AuSb4Te7 in P-3m1, Pb_Sb (site 2 of 2), sublattice concentration 1/12 by r2SCAN+D3(BJ) → a-axis length 4.258 angstrom, lattice constant c 23.57 angstrom, average distance from the dopant site to its 6 nearest neighbors 3.192 angstrom, volume change per atom -0.164 %
Rb4AuI2Cl in P2/m, F substituting for Cl, 1 in 4 by HSE06 → a-axis length 8.735 angstrom, cell length b 5.016 angstrom, lattice constant c 8.726 angstrom, average distance from the dopant site to its 6 nearest neighbors 3.208 angstrom, volume change per atom -2.217 %
YCo3Ga2 in P6/mmm by r²SCAN → a-axis length 8.773 angstrom, lattice constant c 4.006 angstrom; vs experimental value: a = 8.819, c = 4.056 Å (diffraction)
ordered Mg0.2Zn0.8Te in I-4m2, Se_Te (site 1 of 3), sublattice concentration 1/25 by r²SCAN → a-axis length 4.349 angstrom, lattice constant c 30.99 angstrom, average distance from the dopant site to its 4 nearest neighbors 2.507 angstrom, volume change per atom -0.866 %
Y2Cu2Te in P-6m2 by r²SCAN → a-axis length 4.119 angstrom, lattice constant c 7.883 angstrom
Sr2NiGe in R3m by r²SCAN → a-axis length 4.222 angstrom, lattice constant c 24.62 angstrom, calculated density 4.019 g cm⁻³, mean nearest-neighbor separation 2.806 angstrom, shortest interatomic distance d_min 2.438 angstrom
La5ScZn4, (110) slab, around 8 Å in thickness by PBEsol → a-axis length 5.224 angstrom, cell length b 19.06 angstrom, mean nearest-neighbor separation 3.111 angstrom, z_max − z_min of the atomic positions 5.181 angstrom
Ba2ZnReO6 in Fm-3m, La substituting for Ba, 1 in 8 by r²SCAN → a-axis length 8.077 angstrom, average distance from the dopant site to its 12 nearest neighbors 2.763 angstrom, volume change per atom -0.867 %
ordered SnS0.25Se1.75, 2D slab by r²SCAN → a-axis length 3.819 angstrom, cell length b 13.21 angstrom, z_max − z_min of the atomic positions 3.231 angstrom
NbFeB4 in P6/mmm, Ni_Fe, sublattice concentration 1/4 by PBEsol → a-axis length 3.088 angstrom, lattice constant c 5.829 angstrom, average distance from the dopant site to its 12 nearest neighbors 2.215 angstrom, volume change per atom 0.594 %
Ba2WO3F4 in Cc, Br substituting for F (site 3 of 4), 1 in 16 by HSE06 → a-axis length 11.56 angstrom, cell length b 9.572 angstrom, lattice constant c 7.274 angstrom, average distance from the dopant site to its 8 nearest neighbors 3.160 angstrom, volume change per atom 3.744 %
Ti4SnTe8 in F-43m by PBEsol → a-axis length 11.24 angstrom, calculated density 6.224 g cm⁻³, mean nearest-neighbor separation 2.726 angstrom, shortest interatomic distance d_min 2.695 angstrom
MnNi3 in P63/mmc, Cd substituting for Mn, 1 in 6 by r²SCAN → a-axis length 5.074 angstrom, lattice constant c 4.118 angstrom, average distance from the dopant site to its 12 nearest neighbors 2.586 angstrom, volume change per atom 1.993 %
Ruddlesden-Popper Sr2TiO4 in I4/mmm, H substituting for O (next to 1 Ti), 1 in 20 by r²SCAN → a-axis length 3.904 angstrom, lattice constant c 12.59 angstrom, d_avg (doped site to nearest atom) 2.305 angstrom, volume change per atom 0.792 %
WAs2 in C2/m, Li_W, sublattice concentration 1/12 by r²SCAN → a-axis length 9.132 angstrom, cell length b 3.344 angstrom, lattice constant c 7.698 angstrom, average distance from the dopant site to its 11 nearest neighbors 2.816 angstrom, volume change per atom 0.236 %
KNa2 in P63/mmc by r²SCAN → a-axis length 7.456 angstrom, lattice constant c 12.30 angstrom; vs experimental value: a = 7.48, c = 12.27 Å (MgZn2 type (C14))